DFT results

bismite (bismuth sesquioxide) by DFT-r2SCAN => volume 17 Å³ per atom [observed: volume = 16.51 Å³/atom (diffraction)]